DFT results

With DD-r2SCANH, we obtain for Cs$_2$RbRhF$_6$ (space group R-3) (shear strain of +1.5% between the [11-20] and [0001] directions) a computed min. direct gap of 8.063 eV.
With HSE06 hybrid DFT, we obtain for Li2BaCaAs2 (space group P-3m1) a computed min. direct gap of 1.599 eV.
Calculations on SrCa$_2$F$_6$ (space group P-31m) (-0.8% equibiaxial strain in (0001)) with HSE06 hybrid DFT yield a computed min. direct gap of 8.893 eV, a total energy per atom referenced to zero strain of 0.486 meV atom⁻¹ and an average in-plane normal stress (+ tensile, − compressive) of -0.571 GPa.
With DFT (PBEsol), we obtain for LaLuV$_2$O$_8$ (space group I-4m2) (-0.5% equibiaxial strain in (001)) a computed min. direct gap of 2.975 eV.
Calculations on MgTa2O6 (space group P42/mnm) (+1.5% biaxial strain in the (001) plane) with DFT (PBEsol) yield a computed min. direct gap of 2.884 eV. Experiment gives MgTa2O6 (P42/mnm) an optical gap of 4.28 eV (at an unstated temperature, from the absorption edge in transmission, on a single crystal).
Calculations on ordered InI$_{0.5}$Cl$_{0.5}$Br$_2$ (space group P1) with GW (G₀W₀@PBE) yield a computed min. direct gap of 3.954 eV.
With TASK, we obtain for GaAl$_3$NAs$_3$ (space group P3m1) a computed min. direct gap of 0.688 eV.
Calculations on Al$_3$NAs$_2$ (space group I-4m2) (+1.5% [110] uniaxial strain) with WC yield a computed min. direct gap of 0.278 eV.